Calculated properties

## CaSnZnCdO4 in Pm
DFT-HSE06 results
computed energy band gap: 1.56 eV

## BeGeN2 in I-42d, (110) face, 8.9 Å thin film
HSE12 results
computed energy band gap: 3.83 eV
lab value: bulk BeGeN2 (Pmc21): band gap 4.9 eV (powder, diffuse reflectance)

## RhCu8 in I4/mmm
DFT-PBEsol results
computed energy band gap: 0.00 eV

## CaPdNiP2, (100) slab, thickness of about 8 Å, with substitution of the outermost Ca by Ba
DFT-HSE06 results
computed energy band gap: 0.00 eV

## TiNb2As in I-4, (110) surface, 14.4 Å film
DFT-HSE06 results
computed energy band gap: 0.00 eV

## InCu5 in Pm
optPBE-vdW results
computed energy band gap: 0.00 eV

## WOF3 in Cmcm
r2SCAN+SOC results
computed energy band gap: 0.00 eV

## NaGeP in P6_3mc, (10-10) face, 12.5 Å thin film
DFT (LDA) results
remark: doubtful: the gap is so narrow that the bands may be crossed or inverted
computed energy band gap: 0.14 eV